[HSE06 hybrid DFT] MgNa2SnSe4 (space group I-4, No. 82) (remark: doubtful: it relaxed to a cell whose proportions differ from the given one's by over 8%): bulk elastic modulus = 25 GPa
[r2SCAN meta-GGA] Ni4AuSn (space group C2/m, No. 12), on the lattice of Ni4CuSn: calculated VBM–CBM gap = 0.0 eV
[rev-vdW-DF2] Sc2Si4O11 (space group P-1, No. 2), -0.8% uniaxial strain along [100]: electron band mass = 1.25 m₀
[DFT (PBEsol)] PbHg4S5 (space group I-4m2, No. 119): calculated minimum direct energy gap = 0.187 eV
[HSEsol] SrCuMnGe2 (space group I-4m2, No. 119), +2% uniaxial strain along [001]: N(E) within ~0.2 eV of EF = 0.219 states/eV per atom, spin polarization around the Fermi energy = 28.14 %, largest on-site spin moment = 4.198 μB
[PET-OMAD-S (machine-learned potential)] Mg4AlSe5 (space group I4/mmm): Voigt–Reuss–Hill shear modulus = 40.12 GPa, isotropic Young's modulus in the Voigt–Reuss–Hill (VRH) scheme = 98.84 GPa, elastic constant C11 = 114.6 GPa, elastic constant C12 = 42.21 GPa, elastic constant C13 = 30.22 GPa, elastic constant C33 = 118.5 GPa
[r2SCAN+D3(BJ)] C18H12N4 (space group P-1), at 2 GPa: calculated minimum direct energy gap = 1.434 eV
[r2SCAN meta-GGA] WCoFe6 (space group Fmmm, No. 69): N(E) within ~0.2 eV of EF = 0.946 states/eV per atom, spin polarization around the Fermi energy = -45.74 %, largest on-site spin moment = 2.528 μB
[DFT (PBEsol)] Fe7Co5PtNi (space group P4mm, No. 99): V/N = 11 Å³ per atom
[PET-OMat-S (machine-learned potential)] Ga2NSb (space group P3m1, No. 156), at 15 GPa (remark: without LO-TO splitting): top zone-centre optical mode = 604 cm⁻¹
[DFT (PBEsol)] NbTaCo3Ir (space group R3m, No. 160): V/N = 13 Å³ per atom
[HSE06 hybrid DFT] Sr2SnO4 (space group P42/ncm, No. 138), +1% uniaxial strain along [001], other dimensions held: calculated VBM–CBM gap = 4.5 eV [expt.: unstrained Sr2SnO4 (Cmce): optical gap = 4.6 eV (roughly, at an unstated temperature, by optical absorption)]
[DFT (PBEsol)] TiCoAl2 (space group P4/mmm, No. 123): calculated VBM–CBM gap = 0.0 eV
[DFT-LDA] HfZrIr2Co2In2 (space group P-4m2, No. 115) (remark: without LO-TO splitting): top zone-centre optical mode = 224 cm⁻¹
[DFT (PBEsol)] Pb5ZnSe6 (space group C2/m, No. 12), +2% uniaxial strain along [001]: V/N = 27 Å³ per atom
[r2SCAN-L] Ni2In-type Mn2Sn (space group P63/mmc, No. 194), spins ferromagnetic: N(E) within ~0.4 eV of EF = 0.621 states/eV per atom, spin polarization around the Fermi energy = -21.36 %, largest on-site spin moment = 3.267 μB